Computed values

MACE-MPA-0+D3(BJ) (machine-learned potential) predicts that Mg1 O2 Sn1 (Imma) has an atomic volume of 16.2 A^3/atom.
DFT (PBE) predicts that In2 Mg1 O6 Si1 (P-6m2) has an atomic volume of 11.8 A^3/atom.
MACE-MPA-0 (machine-learned potential) gives rock-salt MnS (-2.4% (001) biaxial strain) (remark: not the ground state) an atomic volume of 16.2 A^3/atom. When unstrained MnS (Fm-3m) is measured, the volume is 17.82 Å³/atom (diffraction).
DFT (PBE) gives Co1 Ge1 Pt7 Sn3 (Pm) an atomic volume of 16.8 A^3/atom.